{"formula": "Li9Mn4Ge3O16", "sg": "R3", "xc": "DFT-r2SCAN", "net magnetization [μB per atom]": 0.53}
{"formula": "Gd1 Ir4 Sn2", "sg": "I4/mcm, no. 140", "xc": "DFT-PBE", "net magnetization [μB per atom]": 0.99}
{"formula": "BeCr2O4 (beryllium chromite)", "sg": "Fd-3m, no. 227", "xc": "DFT-PBE", "E_f [eV/atom]": -2.15}
{"formula": "Co7 Hf6 Ta4", "sg": "I4/mmm, no. 139", "xc": "DFT-r2SCAN", "ρ [g/cm3]": 13.35, "ΔE vs. competing phases [meV per atom]": 17, "cohesive energy of the solid [eV/atom]": 6.37, "N(EF) [per eV per atom]": 0.45}
{"formula": "Br6 Rb2 Sc1 Tl1", "sg": "Fm-3m, no. 225", "xc": "r²SCAN+rVV10", "cell volume per atom [Å³/atom]": 37.4}
{"formula": "Al5 C3 N1", "sg": "P63mc, no. 186", "xc": "DFT-r2SCAN", "cell volume per atom [Å³/atom]": 11.3, "measured": "volume = 11.22 Å³/atom (diffraction)"}
{"formula": "Cs2Ag2ZrTe4", "sg": "C222", "xc": "r²SCAN+rVV10", "ρ [g/cm3]": 5.52, "ΔE vs. competing phases [meV per atom]": -42, "cohesive energy of the solid [eV/atom]": 3.59}
{"formula": "TlGaTe2 (thallium gallium ditelluride)", "sg": "I4/mcm, no. 140", "xc": "DFT-r2SCAN", "cell volume per atom [Å³/atom]": 31.8, "measured": "volume = 30.48 Å³/atom (diffraction)"}
{"formula": "B1 Ca1 Pt2", "sg": "P6222, no. 180", "xc": "DFT-PBE", "K0 [GPa]": 133}
{"formula": "Cr1 La2 Mg1 O6", "sg": "P-1, no. 2", "xc": "DFT-r2SCAN", "cell volume per atom [Å³/atom]": 11.8}
{"formula": "Sb1 Sc3", "sg": "Pm-3m, no. 221", "xc": "DFT-PBE", "cell volume per atom [Å³/atom]": 22.7}
{"formula": "Fe6ZnInH2", "sg": "P4/mmm", "xc": "DFT-r2SCAN", "E_f [eV/atom]": 0.03}
{"formula": "Fe1 Ge2 O7 Sc1", "sg": "C2, no. 5", "xc": "r²SCAN+U", "largest site-resolved magnetic moment [μ_B]": 4.03, "μ0M [T]": 0.00, "min(E_non-FM) − EFM [meV per magnetic atom]": -8}
{"formula": "B4 O9 Sb2", "sg": "P1, no. 1", "xc": "DFT-PBE", "ρ [g/cm3]": 1.46, "ΔE vs. competing phases [meV per atom]": 25, "cohesive energy of the solid [eV/atom]": 5.91}
{"formula": "TlVCl2F", "sg": "Cmcm", "xc": "r²SCAN+rVV10", "ρ [g/cm3]": 5.31, "ΔE vs. competing phases [meV per atom]": 47, "cohesive energy of the solid [eV/atom]": 4.06}
{"formula": "Au1 Br1 I3 Li1", "sg": "Pc, no. 7", "case": "NM calculation", "xc": "r²SCAN+rVV10", "E_f [eV/atom]": -0.56}
{"formula": "K3SbS4 (potassium tetrathioantimonate)", "sg": "I-43m, no. 217", "case": "NM calculation", "xc": "DFT-PBE", "E_f [eV/atom]": -0.89}
{"formula": "F2 S9 Zr5", "sg": "C2/m, no. 12", "xc": "r²SCAN+rVV10", "cell volume per atom [Å³/atom]": 23.4}
{"formula": "Pb2OI2", "sg": "Ibam", "xc": "r²SCAN+rVV10", "E_f [eV/atom]": -0.96}
{"formula": "I1 Os1 Th1", "sg": "P4/nmm, no. 129", "xc": "r²SCAN+rVV10", "ρ [g/cm3]": 10.42, "cohesive energy of the solid [eV/atom]": 6.05, "N(EF) [per eV per atom]": 0.521}
{"formula": "AgNiFeF6", "sg": "P4/nmm", "xc": "r²SCAN+U", "E_f [eV/atom]": -2.17}
{"formula": "In2 S6 Zn3", "sg": "P3m1, no. 156", "xc": "r²SCAN+rVV10", "E_f [eV/atom]": -0.81}
{"formula": "Ag2 S3 Te1", "sg": "Cc, no. 9", "xc": "DFT-r2SCAN", "ρ [g/cm3]": 5.14, "ΔE vs. competing phases [meV per atom]": -15, "cohesive energy of the solid [eV/atom]": 2.90}
{"formula": "Fe1 Pt2 Y1", "sg": "P63/mmc, no. 194", "xc": "DFT-r2SCAN", "cell volume per atom [Å³/atom]": 18.6}
{"formula": "La3 P2 Pd3 Sb1", "sg": "P63mc, no. 186", "xc": "DFT-r2SCAN", "E_f [eV/atom]": -1.34}
{"formula": "VPO4 (vanadium(III) orthophosphate)", "sg": "Pmn21, no. 31", "xc": "r²SCAN+rVV10", "net magnetization [μB per atom]": 0.33}
{"formula": "NaLi3SiS4", "sg": "Cc", "xc": "r²SCANh", "E_f [eV/atom]": -1.34}
{"formula": "Br2 Cl2 Cs2 Sr1", "sg": "I4/mmm, no. 139", "xc": "DFT-r2SCAN", "E_f [eV/atom]": -2.38}
{"formula": "F1 Ho1 Se1", "sg": "Pnma, no. 62", "xc": "r²SCAN+rVV10", "E_f [eV/atom]": -3.26}
{"formula": "BaReF6", "sg": "R-3m", "xc": "DFT-r2SCAN", "ρ [g/cm3]": 6.09, "cohesive energy of the solid [eV/atom]": 4.97}
{"formula": "Hg2 Rb1", "sg": "Imma, no. 74", "xc": "DFT-r2SCAN", "E_f [eV/atom]": -0.29}
{"formula": "KClO4 (perchlorate of potash)", "sg": "C2/c, no. 15", "xc": "DFT-r2SCAN", "calculated smallest direct band-gap energy Eg,dir [eV]": 6.62, "measured": "KClO4 (Pnma): band gap = 6.0 eV (approximate value)"}